LDA predicts that Heusler MnFe2Si ((001) biaxial strain, ε = +1.5%) has a volume of 10.3 Å³/atom. As measured, unstrained MnFe2Si (Fm-3m) has a volume of 10.92 Å³/atom (diffraction). PET-MAD-S 1.6 (machine-learned potential) predicts that wurtzite-derived BeSiN2 has a volume of 8.3 Å³/atom. In experiments on it, the volume is 8.36 Å³/atom (diffraction). optB88-vdW predicts that Ge7C [No. 25] (under biaxial strain of +3% in the (010) plane, other dimensions fixed) has a density of states within about 0.2 eV of the Fermi level of 0.080 states/eV per atom. HSE predicts that GaAl4P2As3 [R3m] has a lattice constant a of 3.953 Å, a lattice constant c of 48.42 Å, a density of 3.531 g/cm³, a mean distance to the nearest neighbour of 2.406 Å, a shortest distance from P to its first shell of neighbours of 2.370 Å and a longest distance from P to its first shell of neighbours of 2.401 Å. OFR2 predicts that ScTaP2 [No. 123] (constrained to the ScZrP2 lattice) has a density of states within about 0.2 eV of the Fermi level of 0.552 states/eV per atom and a mean Fermi velocity of 6.255 10⁵ m/s. r2SCAN+SOC gives Ta3TiC2Pb2 [No. 156] (constrained to the Ta3TiC2Ge2 lattice) a density of states within about 0.2 eV of the Fermi level of 0.357 states/eV per atom. rev-vdW-DF2 predicts that C14H10N4O4 [No. 2] has a computed band gap of 2.48 eV. PBEsol+DMFT gives PdAg6 [No. 166] a computed band gap of 0.00 eV. PET-OMat-S+D3(BJ) (machine-learned potential) gives cubic GaN (-0.8% [110] uniaxial strain) a volume of 11.5 Å³/atom. When unstrained GaN (P63mc) is measured, the volume is 11.52 Å³/atom (diffraction). PET-OMat-S (machine-learned potential) gives TiTaNi5Pt [No. 25] (remark: without LO-TO splitting) a highest zone-center phonon of 252 cm-1. HSE gives CsSrCaO6I [No. 146] a volume of 17.1 Å³/atom. GGA-PBEsol gives TiNb2 [No. 63] a volume of 17.1 Å³/atom. HSE06+D3(BJ) predicts that TiTa2NbS8 [P2/m] (+1.8% shear strain between [100] and [001]) has a computed band gap of 0.00 eV. GGA-PBEsol predicts that MnCoGe [P-62m] has a bulk modulus of 172 GPa. LDA predicts that Cr4Zn2CP [No. 164] (remark: doubtful) has a magnetic moment of 0.00 μB/atom. GGA-PBEsol gives SiGe3 [I-42d] a volume of 22.0 Å³/atom. HSE12s gives AsTe2 [No. 164] (remark: doubtful: the k-mesh, or the interpolation on it, may be too coarse) a density of states within about 0.2 eV of the Fermi level of 0.591 states/eV per atom and a mean Fermi velocity of 10.03 10⁵ m/s. PET-MAD-S 1.6 (machine-learned potential) predicts that LiYCu4 [F-43m] (remark: without LO-TO splitting) has a highest zone-center phonon of 327 cm-1. vdW-DF-cx gives bcc Pu (remark: not the ground state) a density of states within about 0.2 eV of the Fermi level of 5.609 states/eV per atom, a mean Fermi velocity of 1.555 10⁵ m/s, a spin polarisation near the Fermi level of 79.90 % and a largest spin moment on one atom of 5.392 μB. WC predicts that CrIn [No. 227] has a density of states within about 0.2 eV of the Fermi level of 0.623 states/eV per atom, a mean Fermi velocity of 3.728 10⁵ m/s and a largest spin moment on one atom of 2.976 μB. GGA-PBEsol gives ZrSi3O8 [No. 65] a lowest optical phonon at the zone centre (negative if imaginary) of -81.11 cm⁻¹, a mean electronic relative permittivity of 4.099 and a long-wavelength refractive index (mean over directions) of 2.025. r2SCAN+rVV10 predicts that CoPtNiSi3 [Pmm2] (-2.4% uniaxial strain along [100]) has a density of states within about 0.2 eV of the Fermi level of 0.521 states/eV per atom, an energy relative to the unstrained cell of 1.089 meV/atom and a uniaxial stress, positive in tension of -0.686 GPa. vdW-DF3-opt1 predicts that InAlNSb [No. 156] (remark: doubtful: it includes the strain energy of another functional's geometry) has a formation energy of -0.21 eV/atom. HSE gives Ge4SeTe3 [No. 8] ((001) biaxial strain, ε = -2.4%) a computed band gap of 0.59 eV. SCAN gives CuInSn [No. 99] (under 4 GPa) a density of states within about 0.2 eV of the Fermi level of 0.360 states/eV per atom. vdW-DF2 predicts that Cs3Ag2I [P4/mmm] (remark: doubtful) has an electron effective mass of 0.37 m_e. mBEEF predicts that SrBiFeNbO6 [No. 146] (under biaxial strain of -2.25% in the (0001) plane, other dimensions fixed) has a magnetic moment of 0.40 μB/atom. PET-OMat-S (machine-learned potential) predicts that ZrNiGa [P63/mmc] has a volume of 16.0 Å³/atom. GGA-PBEsol gives Cu5Ge [No. 155] (+1.5% [11-20] uniaxial strain) a computed band gap of 0.00 eV. LDA predicts that CuAu-ordered CuGaS2 [P-4m2] has an electron effective mass of 0.13 m_e. When CuGaS2 (I-42d) is measured, the electron mass is 0.13 m_e (phase-shift-difference). r²SCAN gives Nb2AsP [Cm] (-1.5% uniaxial strain along [001]) a lattice constant a of 12.14 Å, a lattice constant b of 3.420 Å, a lattice constant c of 10.02 Å, a density of 7.274 g/cm³, a mean distance to the nearest neighbour of 2.554 Å and a shortest distance from As to its first shell of neighbours of 2.584 Å. TASK gives SrGeTe2 [P4/mmm] a computed band gap of 1.03 eV.